First-principles data

We ran HSE06@PBE on PtPdF₈ [C2, No. 5] (-1% strain applied along the [100] axis) and found that its calculated direct band gap is 2.451 eV.
When antimony(III) selenide (Sb₂Se₃) [Pnma, No. 62] ((100) in-plane biaxial strain of +2%, no out-of-plane cell relaxation) is calculated with PBE0@PBE, the calculated direct band gap is 1.940 eV. Experiment gives unstrained Sb2Se3 (orthorhombic, Pnma) a smallest direct gap of 1.17 eV (298 K).
We ran DFT (PBEsol) on cubic CsPbBr3 [Pm-3m] (+3.6% shear strain between [001] and [110]) and found that its calculated direct band gap is 1.391 eV.
We ran HSE06 hybrid DFT on cubic perovskite ScLaO₃ (using the ScInO₃ cell parameters) and found that its calculated direct band gap is 4.205 eV. Experimentally, unstrained ScLaO3 (Pnma) has a band gap of 6.0 eV (onset of optical conductivity).